Simulation summary

With PBE0@PBE, we obtain for ordered Ge<sub>0.75</sub>Si<sub>0.25</sub>O<sub>2</sub> [Cmmm, orthorhombic] ((100) in-plane biaxial strain of +1.5%, no out-of-plane cell relaxation) a calculated band gap of 4.01 eV.
With DFT-LDA, we obtain for YScInN3 [Cm] (+1.5% shear strain between [001] and [010]) a calculated band gap of 0.87 eV.
Calculations on Au<sub>2</sub>Cu<sub>2</sub>InBi [I4mm, tetragonal] with GGA-PBE yield a calculated band gap of 0.00 eV.
Calculations on alpha-cadmium indium selenide (strained +2.25% in shear between [110] and [001]) with HSE06@PBE yield a calculated band gap of 1.65 eV. Experiment gives unstrained CdIn2Se4 (α, P-42m) a band gap of 1.55 eV (indirect, photoconductivity).
With HSE, we obtain for InBN<sub>2</sub> [Pmm2, orthorhombic] a calculated band gap of 1.36 eV.
With DFT-LDA, we obtain for AlH<sub>3</sub> (aluminium hydride) [R-3c, rhombohedral] (uniaxial strain ε = +1% along [0001]) a calculated band gap of 2.03 eV. Experiment gives unstrained AlH3 (R-3c) an optical gap of 3.72 eV (powder, UV-vis diffuse reflectance absorption edge).
Calculations on Bi<sub>2</sub>FeAlO<sub>6</sub> [P4/mmm, tetragonal] (pressure: 3 GPa) with PBE+U yield a calculated band gap of 0.00 eV.
With GGA-PBE, we obtain for Si3C2Sn [P3m1] (-2.4% biaxial strain in the (0001) plane) a calculated band gap of 0.00 eV.
Calculations on YSc2In2N5 [R-3m] with r²SCAN yield a calculated band gap of 1.73 eV.
With GGA-PBE, we obtain for HfZrGe<sub>2</sub>Se<sub>8</sub> [C222, orthorhombic] (pressure: 1 GPa) (remark: doubtful: it relaxed to a cell whose proportions differ from the given one's by over 8%) a calculated band gap of 0.00 eV.
With PBE0, we obtain for NaBrF [I4/mmm, tetragonal] (pressure: 4.5 GPa) a calculated band gap of 2.50 eV.
With PBE0, we obtain for Al<sub>3</sub>As<sub>2</sub>Sb [Cm, monoclinic] a calculated band gap of 2.07 eV.